InYN<sub>2</sub> [P4/mmm, No. 123] | WC | volume 13.7 Å³/atom
ReTiS<sub>4</sub> [P-6m2, No. 187], external pressure of 2 GPa | DFT-LDA | net magnetic moment 0.00 μB/atom
HfCoNiSi2 [F222], I-4m2 order | GGA-PBEsol | density of states within about 0.4 eV of the Fermi level 0.657 states/eV per atom | spin polarisation near the Fermi level 0.30 % | largest spin moment on one atom 0.089 μB
layered MnLi<sub>2</sub>O<sub>3</sub>, uniaxially strained by +1.6% along [010] | WC (remark: doubtful) | mean electron effective mass 3.47 m_e
TaSbO5 [I4mm], at 6 GPa | GGA-PBE | computed smallest direct gap 1.660 eV
ordered MgSn<sub>0.5</sub>Si<sub>0.5</sub>Sb<sub>2</sub> [I-4, No. 82] | SCAN | computed smallest direct gap 0.971 eV
ordered PtGe<sub>0.125</sub>Si<sub>0.875</sub> [Pm, No. 6], (100) in-plane biaxial strain of -1.5% | GGA-PBEsol | computed band gap 0.00 eV
NiCo<sub>2</sub>Fe [Cmmm, No. 65] | r²SCAN | net magnetic moment 1.78 μB/atom
LiTi3O6 [P-3m1] | DFT-LDA | net magnetic moment 0.10 μB/atom
ordered Mg<sub>0.4</sub>Cd<sub>0.2</sub>Zn<sub>0.4</sub>O [R3m, No. 160] | GGA-PBEsol | lattice constant a 3.281 Å | lattice constant c 40.70 Å | density 4.881 g/cm³ | mean distance to the nearest neighbour 1.984 Å
lithium chloride [I4/mmm, No. 139] | rev-vdW-DF2 | volume 20.1 Å³/atom; vs measured: LiCl (Fm-3m): volume 17.00 Å³/atom (diffraction)
ordered GaP<sub>0.5</sub>As<sub>0.5</sub> [Pmn2<sub>1</sub>, No. 31], (001) in-plane biaxial strain of +1% | GGA-PBEsol (remark: without LO-TO splitting) | highest zone-center phonon frequency 359 cm-1
MoTi [R-3m, No. 166] | GGA-PBE | density of states within about 0.2 eV of the Fermi level 1.234 states/eV per atom | mean Fermi velocity 4.190 10⁵ m/s
STO [Amm2, No. 38] | GLLB-SC (remark: doubtful) | hole mass (harmonic mean over directions) 1.033 m_e
Ir<sub>3</sub>NdB<sub>2</sub> [P6/mmm, No. 191], +2.4% strain along [11-20], no Poisson relaxation | GGA-PBEsol | mean distance to the nearest neighbour 2.312 Å | shortest distance from B to its first shell of neighbours 2.188 Å | longest distance from B to its first shell of neighbours 2.199 Å
V<sub>2</sub>TiWSi<sub>4</sub> [Pmm2, No. 25] | PW91 | density of states within about 0.2 eV of the Fermi level 0.488 states/eV per atom